First-principles data

Within PBE+D3(BJ), Hf2S2SeTe (Pm) (-0.5% uniaxial strain parallel to [010]) is found to have a theoretical energy band gap of 0.0 eV.
Within WC, MoCoSi (Amm2) (+0.5% uniaxial strain parallel to [001]) is found to have a theoretical energy band gap of 0.0 eV.
Within PBEsol+D3, ε-InSe (P-6m2) is found to have a theoretical energy band gap of 0.2 eV. As measured, it has a band gap of 1.31 eV (4 K, near-band-edge photoluminescence peak).
Within PBEsol+SOC, wurtzite MgTe (initial space group Cmc21) is found to have a theoretical energy band gap of 2.1 eV. Experimentally, it has a band gap of 3.49 eV (β, wurtzite, direct).
PtCuSn2 (P-3m1) was studied in PBEsol+SOC, where its theoretical energy band gap equals 0.0 eV.
pyrite-type HAlO2 (+2.4% uniaxial strain parallel to [001]) was studied in SCAN, where its theoretical energy band gap equals 6.3 eV.
Hf2V2N3 (R3m) was studied in LDA, where its theoretical energy band gap equals 0.0 eV.
Ag2TaNbO6 (R3) ((0001) plane strained biaxially by -2%) was studied in HSE06@PBE, where its theoretical energy band gap equals 3.7 eV.
RbCd2AsTe (I-4m2) (in the RbCd2AsSe lattice) was studied in PBE, where its theoretical energy band gap equals 0.0 eV.
Hf2SnPtS8 (P2/m) (-2.4% uniaxial strain along [100], other dimensions held) was studied in HSE06@PBE, where its theoretical energy band gap equals 1.4 eV.
Within HSEsol, ScAlO3 (R-3c) (at 2.5 gigapascals) is found to have a theoretical energy band gap of 5.8 eV.
Within PBEsol, a nanosheet of Pt4SeS7 is found to have a theoretical energy band gap of 1.7 eV.
Within rev-vdW-DF2, GeBi2Sb2Te7 (P-3m1) (+3% uniaxial strain along [11-20], other dimensions held) is found to have a theoretical energy band gap of 0.2 eV.
Within HSE06@PBE, zincblende ZnTe ((001) plane strained biaxially by +1%, remaining dimensions unchanged) is found to have a theoretical energy band gap of 1.8 eV. Measurements on unstrained ZnTe (cubic, F-43m) find a band gap of 2.26 eV (300 K).
Pt2Ge (P63/mmc) (at 3 GPa) was studied in PBE, where its theoretical energy band gap equals 0.0 eV.
Within HSE06, Zn2ScAl3O8 (R-3m) is found to have a theoretical energy band gap of 5.4 eV.
Within r²SCAN+D3(BJ), In4Ga3Sb7 (R3m) is found to have a theoretical energy band gap of 0.0 eV.
Within WC, SnBiF (P-6m2) is found to have a theoretical energy band gap of 0.0 eV.
tausonite (SrTiO3) was studied in PBEsol0, where its theoretical energy band gap equals 3.9 eV. Experiment gives it a band gap of 3.25 eV (cubic perovskite).
K2Te3 (Pnma) ((001) plane strained biaxially by +2.25%) was studied in PBE+D3(BJ) (remark: doubtful: the k-points may have missed a band edge, or a crossing of bands), where its theoretical energy band gap equals 0.7 eV.
Within revPBE, alpha-CsCl ((001) plane strained biaxially by +0.5%) is found to have a theoretical energy band gap of 5.1 eV. Measurements on unstrained CsCl (Pm-3m) find a band gap of 8.3 eV.
Lu2GaP3 (P-6m2) was studied in PBEsol, where its theoretical energy band gap equals 0.0 eV.
Within HSE06@PBE, Ba2CdHgSe4 (Pmn21) (in the Ba2CdHgS4 lattice) is found to have a theoretical energy band gap of 1.8 eV.
Within GW (G0W0 from PBE), 2H-ZnS is found to have a theoretical energy band gap of 3.4 eV. Experiment gives ZnS (P63mc) a band gap of 3.91 eV (2H, 2 K, gap at Gamma).